| formula | symmetry | system | functional | remark | volume per atom [A^3/atom] | expt. |
|---|---|---|---|---|---|---|
| Ge$_3$Si$_7$ | No. 160 | - | GFN1-xTB (tight binding) | - | 22.7 | - |
| Ga3V3N8 | P-6 | - | GGA-PBEsol | - | 12.8 | - |
| PbNbO$_3$ | No. 221 | - | GGA-PBEsol | - | 13.2 | - |
| Au$_3$Ag$_3$In$_2$Sn | No. 156 | - | SevenNet-0 (machine-learned potential) | - | 23.7 | - |
| zinc-blende CuCl | - | - | GGA-PBE | - | 20.0 | volume = 19.90 Å³/atom (diffraction) |
| delafossite PdCoO$_2$ | - | - | GGA-PBE | - | 10.5 | - |
| Pr$_2$S$_2$Te | No. 139 | pressurized to 2 GPa | SevenNet-0 (machine-learned potential) | - | 28.9 | - |
| HfSnO$_4$ | No. 65 | - | GGA-PBE | - | 12.7 | - |
| PbCd$_2$S$_2$Se | No. 156 | - | GGA-PBEsol | - | 28.4 | - |
| Ge$_4$SSe$_2$Te | No. 6 | - | r²SCAN+rVV10 | - | 24.3 | - |
| Sc$_2$CoNiO$_6$ | No. 99 | - | GGA-PBEsol | - | 10.5 | - |
| V7NiO12F4 | Cm | - | PBE+U | - | 10.9 | - |
| Ga$_2$B$_3$N$_3$P$_2$ | No. 8 | pressurized to 5 GPa | GGA-PBE | - | 10.2 | - |
| Ag3Cu3Sn2 | Pmm2 | +2% biaxial strain in the (001) plane | GGA-PBEsol | - | 16.4 | - |
| PbTiO$_2$S | No. 25 | pressurized to 9 GPa | GGA-PBE | - | 14.9 | - |
| Ta$_2$WN$_3$ | No. 174 | uniaxial strain ε = -2.25% along [0001] | GGA-PBE | - | 11.3 | - |
| Li$_2$PtC$_2$ | No. 164 | uniaxial strain ε = +0.5% along [11-20] | LAK | - | 14.0 | - |
| Li$_8$TiO$_6$ | No. 185 | - | PET-OMat-S (machine-learned potential) | - | 9.7 | - |
| Zr3Pt | P63/mmc | - | LDA | - | 19.1 | - |
| Ga2AlNAs2 | P3m1 | - | MACE-MPA-0 (machine-learned potential) | - | 18.8 | - |
| NiCu$_2$Zn | No. 123 | (001) biaxial strain, ε = +1% | GGA-PBEsol | - | 11.5 | unstrained NiCu2Zn (P4/mmm): volume = 12.01 Å³/atom (diffraction) |
| MoCoCu$_2$ | No. 38 | - | GGA-PBE | - | 12.6 | - |
| zinc-blende GaAs | F-43m | - | LDA | - | 22.1 | volume = 22.59 Å³/atom (diffraction) |
| Sn$_2$Si$_3$ | No. 44 | - | PET-OMat-S (machine-learned potential) | - | 26.1 | - |
| Au$_9$Ag$_2$CuIn$_3$ | No. 156 | - | GGA-PBE | - | 20.7 | - |
| MoTeSe | R3m | +2% biaxial strain in the (0001) plane | optB88-vdW | - | 24.7 | - |
| Fe$_4$Se$_3$Te | No. 25 | (001) biaxial strain, ε = -1% | GGA-PBEsol | - | 15.2 | - |
| GaAlN$_2$ | No. 156 | - | GGA-PBE | - | 11.4 | - |
| calcite-type FeBO$_3$ | No. 167 | uniaxial strain ε = -0.8% along [0001] | GGA-PBEsol | not the ground state | 8.9 | unstrained FeBO3 (R-3c): volume = 8.95 Å³/atom (diffraction) |
| LaYAl$_2$O$_6$ | No. 121 | pressurized to 4 GPa | GGA-PBEsol | - | 10.3 | - |
| Pb$_2$SnSe$_3$ | No. 164 | - | PW91 | - | 29.2 | - |
| Rb$_2$PbCdCl$_6$ | No. 123 | - | PET-MAD-S 1.6 (machine-learned potential) | - | 32.4 | - |